According to DFT-r2SCAN, orthorhombic bismuth indate (BiInO3) (#33) (-1.2% biaxial strain in the (001) plane) has a static dielectric constant ε_0 of 37.8. In the lab, BiInO3 (Pnma) shows a static permittivity of 45 (film, impedance analyser).

At the PET-OMAD-S (machine-learned potential) level, trigonal Al2 As1 Sb1 (#156) (at 1 GPa) shows a V/N of 25.5 Å³/atom.

At the DFT-HSE06 level, tetragonal Al1 N2 Sc1 (#115) (+1% biaxial strain in the (110) plane) shows a calculated electronic band gap of 3.35 eV.

According to PET-MAD-S 1.6 (machine-learned potential), tetragonal Br4 Pd1 (#109) has a V/N of 27.3 Å³/atom.

At the DFT (LDA) level, LaAuO (P4/nmm) shows a bulk modulus B of 92 GPa.

According to GFN1-xTB (tight binding), Ga2Al3P4As (Imm2) (at 8 GPa) has a lowest optical phonon frequency at Γ (imaginary shown as negative) of 52.79 cm-1.

According to DFT-r2SCAN, monoclinic Ag1 In1 Mg2 S4 (#8) has a Θ_D (elastic) of 259.8 K.

According to DFT-PBEsol, monoclinic Br2 Cl2 Hg1 Na2 (#5) (remark: doubtful) has a directional harmonic mean hole mass ⟨1/m_h*⟩⁻¹ of 1.004 m₀.